r2SCAN+rVV10 predicts that VPt2S6 [R-3, no. 148] (spin-restricted) has a cell volume per atom of 18.6 Å3/atom. HSE06 predicts that TaRh5 [Cmmm] has a cell volume per atom of 14.1 Å3/atom. PBEsol predicts that high-temperature hexagonal BaAl2O4 (uniaxial [0001] strain of +2.4%) has a cell volume per atom of 15.0 Å3/atom. When unstrained BaAl2O4 (P6322) is measured, the volume is 14.88 Å³/atom (diffraction). r²SCAN gives skutterudite LaOs4As12 (external pressure of 6 GPa) a cell volume per atom of 17.9 Å3/atom.